Calculated properties

According to MS0, trigonal KLiBe2As2 (P-3m1) has a volume per atom of 18.8 Å³ per atom.
At the PET-OMat-S (machine-learned potential) level, CaLaAgSe3 (P21/m) shows an enthalpy of formation of -1.54 eV/atom.
At the PET-OMat-S (machine-learned potential) level, CuAl2-type CuIn2 shows a volume per atom of 20.4 Å³ per atom.
At the LDA level, LiHfIrSn (F-43m) shows a second-order elastic constant C44 of 114.1 GPa, a ν (Hill average) of 0.286, a longitudinal sound velocity vl (polycrystalline) of 4.652 km/s, a transverse wave speed cT in a polycrystalline solid of 2.547 km/s and a Debye temperature derived from elastic moduli of 335.9 K.
According to LDA, TaV2W3 (Amm2) (on the lattice of TaNb2W3) has a theoretical band-gap energy of 0.00 eV.
At the GGA-PBEsol level, Al2B2PAs3 (Cm) shows a lowest zone-center optical phonon frequency (negative if imaginary) of 66.80 cm-1.
At the PET-OMat-S+D3(BJ) (machine-learned potential) level, tetragonal Cs2O8IBr (I-4m2) (+1% (001) biaxial strain) shows a volume per atom of 21.9 Å³ per atom.
According to r²SCAN+rVV10, triclinic NiTeSe4 (P-1) has a lowest zone-center optical phonon frequency (negative if imaginary) of 64.80 cm-1.
According to PET-OMAD-S (machine-learned potential), orthorhombic GaO (Immm) (at a pressure of 4 GPa) has an average lattice thermal conductivity at 300 K of 14.61 W/(m·K) and a mean κ_lat of the monoisotopic crystal at T = 300 K of 14.72 W/(m·K).
At the HSE level, tetragonal Sr2Ir2AlSi (P4mm) shows an average DOS within approximately ±0.4 eV of the Fermi level of 0.411 states/eV per atom.
At the N12 level, Fe2Pt3Ni (C2/m) shows an enthalpy of formation of -0.16 eV/atom.
At the GGA-PBEsol level, orthorhombic MoV5 (Cmmm) shows a volumetric mass density of 7.288 g cm⁻³, an average nearest-neighbour interatomic distance of 2.547 Å, an a-axis length of 4.216 Å, a lattice constant b of 12.67 Å, a unit-cell parameter c of 2.991 Å and an average nearest-neighbor distance at the 14-coordinate Mo site of 2.773 Å.
At the r²SCAN level, Y2Mn2IrRuGe4 (C222) shows an average DOS within approximately ±0.4 eV of the Fermi level of 0.364 states/eV per atom, a spin polarization around the Fermi energy of 35.58 %, an ω_max(Γ) of the simulation cell of 291.1 cm-1, a largest local magnetic moment (spin contribution) of 3.403 Bohr magnetons and an alloy formation enthalpy from the I-4m2 parent compounds YMnRuGe2 and YMnIrGe2 of -3.464 meV/atom.
At the GGA-PBEsol level, CdPb3Sn2S6 (Pm) (at 1.5 GPa) shows a lowest zone-center optical phonon frequency (negative if imaginary) of 24.32 cm-1.
At the r²SCAN level, tetragonal Li3NbO4 (I4/mmm) (at a pressure of 6 GPa) shows a theoretical direct band gap of 1.638 eV.
At the GGA-PBEsol level, monoclinic SrSF6 (C2) (at the lattice parameters of BaSF6) (remark: doubtful) shows an average nearest-neighbour interatomic distance of 1.932 Å.
At the rVV10 level, Hf2ZrSSe5 (Cm) (-1% biaxial strain in the (001) plane) shows an elastic strain energy of 2.131 meV/atom and a mean in-plane stress (negative in compression) of -1.364 GPa.
At the HSE level, monoclinic LaAlSeS (Pm) (+0.8% (001) biaxial strain) shows a lowest zone-center optical phonon frequency (negative if imaginary) of 120.1 cm-1.
At the GGA-PBEsol level, tetragonal Y2NBi (P4/nmm) shows a second-order elastic constant C33 of 134.8 GPa, a second-order elastic constant C44 of 21.17 GPa and a ν (Hill average) of 0.312.
At the HSE level, orthorhombic Cd5Se3Te2 (Imm2) (-0.8% (010) biaxial strain) shows a volume per atom of 31.1 Å³ per atom.
At the r²SCAN+rVV10+SOC level, monoclinic BaSrPb4Te6 (C2/m) shows an enthalpy of formation of -0.93 eV/atom.
At the r²SCAN level, orthorhombic Ti6Cd2Cu (Fmmm) (+2.25% strain along the [010] axis, no transverse cell relaxation) shows a lowest zone-center optical phonon frequency (negative if imaginary) of 79.32 cm-1.
According to GGA-PBEsol, trigonal In2AlN2P (P3m1) has an average DOS within approximately ±0.4 eV of the Fermi level of 0.069 states/eV per atom, a G_VRH of 40.41 GPa, an isotropic Young's modulus in the Voigt–Reuss–Hill (VRH) scheme of 108.1 GPa, a second-order elastic constant C11 of 164.9 GPa, a second-order elastic constant C12 of 81.09 GPa and a second-order elastic constant C13 of 73.55 GPa.
In the lab, unstrained BN (zincblende, F-43m) shows a band gap of 6.4 eV (300 K, indirect). According to HSE, cubic BN (F-43m) (-0.5% (111) biaxial strain) has a theoretical band-gap energy of 5.90 eV.
At the HSE level, orthorhombic Rb4Al3GaSi2Ge2 (Imm2) shows a theoretical band-gap energy of 0.64 eV.
According to HSE, tetragonal CaAu2AlS4 (I-42m) has a theoretical band-gap energy of 0.00 eV.
According to PET-OMat-S (machine-learned potential), Ga2Te2Se (I41md) has an enthalpy of formation of -0.38 eV/atom.
When As2S5 (amorphous) is measured, the refractive index is 2.2 (at 633 nm). At the GGA-PBEsol level, orthorhombic As2S5 (Fdd2) shows a lowest zone-center optical phonon frequency (negative if imaginary) of 42.55 cm-1, an average high-frequency dielectric constant of 6.274 and a zero-frequency electronic refractive index (directional average) of 2.505.
At the GFN1-xTB (tight binding) level, Ge3C (R3m) shows a volume per atom of 18.6 Å³ per atom.
According to LDA, KCdCl2Br (P4/mmm) has a second-order elastic constant C33 of 67.78 GPa, a second-order elastic constant C44 of 8.94 GPa, a ν (Hill average) of 0.327, a longitudinal sound velocity vl (polycrystalline) of 3.968 km/s, a transverse wave speed cT in a polycrystalline solid of 2.011 km/s and a Debye temperature derived from elastic moduli of 220.7 K.
As measured, LiI (Fm-3m) has a volume of 27.00 Å³/atom (diffraction). At the r²SCAN level, hexagonal LiI shows a volume per atom of 32.7 Å³ per atom.
At the TM level, monoclinic NaIn2GaI4 (P2/m) shows a theoretical direct band gap of 1.137 eV.